First-principles data

Within DFT-LDA, hexagonal FeNbSe4 [#187] (+2.4% biaxial strain in the (0001) plane, other dimensions held) is found to have a calculated electronic band gap of 0.00 eV.
Within SevenNet-0 (machine-learned potential), rhombohedral LaLu2O6Y [#155] is found to have a volume per atom of 14.5 Å³/atom.
Within PBE+D3(BJ), trigonal ordered Hf0.8Zr0.2Se2 [#164] is found to have an E_f of -1.34 eV/atom.
Within GGA-PBEsol, cubic AsCaO3 [#225] is found to have a CBM effective mass of 0.24 m0.
Pb11Bi [Pmm2] (+0.8% uniaxial strain along [001]) was studied in GGA-PBEsol (remark: doubtful: the k-mesh, or the interpolation on it, may be too coarse), where its ⟨ε⊥⟩ equals -0.222 %.
monoclinic Hf2N6NbTi3 [#12] was studied in PET-MAD-S 1.6 (machine-learned potential), where its frequency of the lowest Γ-point optical mode (negative values denote imaginary frequencies) equals -103.2 cm^-1.
Within PBE+U, monoclinic ordered ZnSe0.5Te0.5 [#8] is found to have a calculated electronic band gap of 0.74 eV. Experimentally, ZnSe0.5Te0.5 (alloy, F-43m) has a band gap of 2.12 eV.
Within PBE+U+D3(BJ), tetragonal O2SnZn [#123] is found to have a calculated electronic band gap of 0.00 eV.
cubic CdIn2 [#225] (on the lattice of AuIn2) was studied in GGA-PBE, where its avg. NN distance rNN equals 2.901 angstrom and its avg. NN distance at the Cd site (8 neighbors) equals 2.901 angstrom.
Within optB88-vdW, tetragonal O9Pb3SnTi2 [#123] (remark: doubtful: it includes the strain energy of another functional's geometry) is found to have an E_f of -2.26 eV/atom.
Within GGA-PBE, hexagonal BiLiO2 [#194] is found to have a D_calc of 5.949 g/cc, an avg. NN distance rNN of 1.949 angstrom, a lattice parameter along the a axis of 3.651 angstrom, a lattice parameter c of 11.99 angstrom and an avg. NN distance at the Li site (2 neighbors) of 1.789 angstrom.
monoclinic ordered Ge0.5Sn0.25Si0.25O2 [#6] (-0.5% biaxial strain in the (001) plane) was studied in HSE06@PBE, where its calculated electronic band gap equals 3.67 eV.
A sheet of Al5InTe3Se3 (+4% biaxial strain in its plane) was studied in DFT-LDA (remark: doubtful), where its ionization energy equals 5.43 eV.
Within GGA-PBE, NaCl-type BrCs is found to have a mean clamped-ion dielectric constant of 2.499. In the lab, BrCs (Pm-3m) shows an electronic permittivity of 2.8.
Zr3HfO8 [Amm2] was studied in r²SCAN (remark: doubtful), where its orientationally averaged effective hole mass (harmonic average) equals 1.554 m0.
Within GFN1-xTB (tight binding), tetragonal AsB2N [#115] (-1.5% uniaxial strain along [001], other dimensions held) is found to have a strain energy of 2.758 meV per atom and a σ_uniaxial (tensile > 0) of -6.194 GPa.